Calculated properties

We ran DFT-PBEsol on TaNb5P6 (tantalum niobium phosphide) (R32) (at 3 gigapascals) and found that its theoretical band-gap energy is 0.0 eV.

We ran DFT-PBEsol on zirconium oxide (Pnma) (lattice fixed to that of TiO2) and found that its theoretical band-gap energy is 4.5 eV. When unstrained ZrO2 (monoclinic, P21/c) is measured, the band gap is 5.83 eV (direct).

When ScNb2VB4 (scandium niobium vanadium boride) (P1) (P1 site ordering, fraction of unlike pairs = 59%) is calculated with revPBE, the theoretical band-gap energy is 0.0 eV.

When 2H-gallium(III) antimonide (at 2 gigapascals) is calculated with DFT-HSE06, the theoretical band-gap energy is 0.8 eV. Measurements on GaSb (P63mc) find a band gap of 0.84 eV (nanostructure, monochromated valence EELS onset).